When the (10-10) face of Ba3FeSb2O6 [P-3m1, trigonal] (thickness t = 10.0 Å) is calculated with HSE06 (remark: not the ground state), the computed bandgap is 0.00 eV.

When a neutral P vacancy (site 2 of 5) in SbP5 [Cm] (60-atom cell, Sb-rich) is calculated with TM (remark: doubtful: it includes the strain energy of another functional's geometry), the E_f is 1.27 eV.

We ran SCAN+rVV10 on the (11-20) surface of LiVSe2 [R3m] (13.4 Å film) (remark: doubtful: it includes the strain energy of another functional's geometry) and found that its surface formation energy is 0.88 J/m².

We ran HSE06 on the (11-20) face of Zr10Ga6N [P-31m, trigonal] (thickness t = 8.1 Å) and found that its density of states within about 0.2 eV of the Fermi energy is 0.754 states/eV per atom.

We ran MS0 on a neutral Ru vacancy in V3Ru [Fm-3m] (32-atom cell) and found that its density of states within about 0.4 eV of the Fermi energy is 0.890 states/eV per atom.

We ran GGA-PBEsol on a neutral vacant Pt site (Va_Pt) (site 2 of 2) in Ba2Pt3 [C2/c, monoclinic] (30-atom supercell, Ba-rich conditions) and found that its E_f is 0.54 eV.

We ran HSE06 on Bi substituting for Te (site 2 of 7) in W4STe7 [Cm] (1 in 14) and found that its computed maximum gap around the Fermi energy is 0.728 eV and its computed E_LUMO − E_HOMO is 0.000 eV.

When a (101)-cut slab of IrAuSn4 (t_film ≈ 11 Å, surface ∥ parent {111}_cubic, outermost Sn → Ge) is calculated with HSE06, the density of states within about 0.2 eV of the Fermi energy is 0.323 states/eV per atom.

We ran HSE06 on the (001) face of Sc2O [I41/amd, tetragonal] (thickness t = 12.0 Å) (remark: doubtful: it includes the strain energy of another functional's geometry) and found that its surface formation energy is 1.15 J/m².

We ran HSE06 on the (100) surface of TiNbMo5 [Fmm2] (7.9 Å film) and found that its density of states within about 0.2 eV of the Fermi energy is 0.766 states/eV per atom.

When SnGeSe4 [P-42c, tetragonal] is calculated with GGA-PBEsol, the elastic Debye temperature θD is 146.4 K.

When a neutral Sb vacancy (site 1 of 4) in CdIn4Sb4Se [Cm] (30-atom cell) is calculated with HSE06, the computed E_LUMO − E_HOMO is 0.000 eV.

We ran r²SCAN on a neutral Co-on-Mn antisite in MnCoNi6 [C2/m] (32-atom cell) and found that its average displacement of first-nearest-neighbor atoms away from the defect site is -0.030 angstrom and its largest host-atom relaxation distance is 0.040 angstrom.

We ran GGA-PBEsol on a neutral Cs vacancy in Cs2UO2Cl4 [C2/m] (36-atom cell, from the pure elements) and found that its E_f is 5.41 eV.

We ran r²SCAN on the (100) face of CaPtAuAl2 [P4/nmm, tetragonal] (thickness t = 6.4 Å) (remark: doubtful) and found that its work function is 3.97 eV.

We ran BLYP on the (110) surface of PbClBr [Pnma] (3.9 Å film) and found that its computed bandgap is 3.15 eV.

We ran LDA on the (010) surface of Ti2Se3 [P21/m] (7.0 Å film) (remark: doubtful: the gap is so narrow that the bands may be crossed or inverted) and found that its computed smallest direct gap is 0.207 eV.

We ran r²SCAN on a neutral vacant Zr site (Va_Zr) (next to 1 Ga, 12 Mn and 3 Zr) in Zr3Mn8Ga [P3m1, trigonal] (36-atom simulation cell) (remark: doubtful: the cells may be in different spin or electronic states, so their differences needn't come from the stated change) and found that its net spin magnetic moment per cell is 2.277 Bohr magnetons and its largest local magnetic moment (spin contribution) is 2.457 Bohr magnetons.

When a neutral vacant Pd site (Va_Pd) in CsCl-type CaPd (32-atom simulation cell) is calculated with r²SCAN+rVV10, the density of states within about 0.4 eV of the Fermi energy is 0.352 states/eV per atom.

When substitutional Ga on the Tl site (Ga_Tl) in AuTlBr4 [C2/m, monoclinic] (20% Ga doping) is calculated with GW (G0W0 from r²SCAN), the computed maximum gap around the Fermi energy is 2.265 eV and the computed E_LUMO − E_HOMO is 2.265 eV.

We ran Stillinger-Weber (force field) on the (11-20) face of Zn5SSe3Te [R3m, rhombohedral] (thickness t = 8.0 Å) and found that its surface formation energy is 0.88 J/m².

We ran PBEsol+DMFT on the (100) surface of TiVAs [P4/nmm] (7.1 Å film) and found that its maximum long-time d-shell magnetic moment in the paramagnetic phase is 0.568 Bohr magnetons, its max. instantaneous d moment is 2.038 Bohr magnetons and its quasiparticle mass enhancement 1/Z is 1.337.

Experimentally, CeO2 (Fm-3m) has an ionisation energy of 7.55 eV (film, (111) face, photoelectron spectroscopy). When the (111) face of ceria (CeO2) [Fm-3m, cubic] (thickness t = 12.5 Å) is calculated with optB88-vdW, the ionization potential (IP) is 6.44 eV.

When the (110) face of PdAu2Sn4 [C2/m, monoclinic] (thickness t = 11.7 Å) is calculated with r²SCAN+D3(BJ)-ATM (remark: doubtful: it includes the strain energy of another functional's geometry), the surface formation energy is 0.96 J/m².